tetragonal NbGaSr2O6 (P4/mmm, no. 123), +3.6% shear, axes [100] and [001] | HSE06@PBE | computed Eg (direct) 3.414 eV; vs measured: unstrained NbGaSr2O6 (I4/m): band gap = 3.8 eV (powder, diffuse reflectance)
h-ScN | revPBE | computed Eg (direct) 1.213 eV; vs measured: ScN (rock-salt, Fm-3m): smallest direct gap = 2.1 eV
SnPtS2Se2 (P2/m) | r²SCAN+rVV10 | computed Eg (direct) 1.363 eV
hexagonal MoSSe (P-6m2, no. 187), uniaxial [0001] strain of +0.5% | PBE+D3(BJ) | computed Eg (direct) 0.861 eV
trigonal SiGe (P3m1, no. 156), biaxially strained by +3% in the (11-20) plane | GFN1-xTB (tight binding) (remark: doubtful: the gap is so narrow that the bands may be crossed or inverted) | computed Eg (direct) 0.605 eV
CuAu-I-type Ga2SbAs, +1% (001) biaxial strain, out-of-plane dimension fixed | HSE | computed Eg (direct) 0.282 eV; vs measured: unstrained GaAs0.5Sb0.5 (alloy, F-43m): band gap = 0.81 eV
TiGe (F-43m) | HSE | computed Eg (direct) 0.579 eV
trigonal GaB2As3 (P3m1, no. 156) | r²SCAN | computed Eg (direct) 0.786 eV
tetragonal SnTi2Sr3O9 (P4/mmm, no. 123) | GGA-PBE | computed Eg (direct) 2.228 eV
monoclinic GeSiO4 (P21, no. 4), at 4 GPa | r²SCAN | computed Eg (direct) 5.252 eV
ScInAlGaN4 (Imma), +0.8% biaxial strain in the (010) plane | LDA | computed Eg (direct) 1.950 eV
wurtzite CdSe (P63mc) | HSE | computed Eg (direct) 1.614 eV; vs measured: band gap = 1.7 eV (hexagonal)
cubic antiperovskite Na3OCl, +2% (111) biaxial strain, out-of-plane dimension fixed | HSE06@PBE | computed Eg (direct) 3.520 eV
rhombohedral GaTlZnO4 (R3m, no. 160), uniaxial [11-20] strain of +1% | HSE03 | computed Eg (direct) 1.534 eV
trigonal SnTiS4 (P3m1, no. 156), at 0.5 GPa | LDA | computed Eg (direct) 0.411 eV
monoclinic Sn3GeO4 (C2/m, no. 12) | HSE06@PBE | computed Eg (direct) 2.736 eV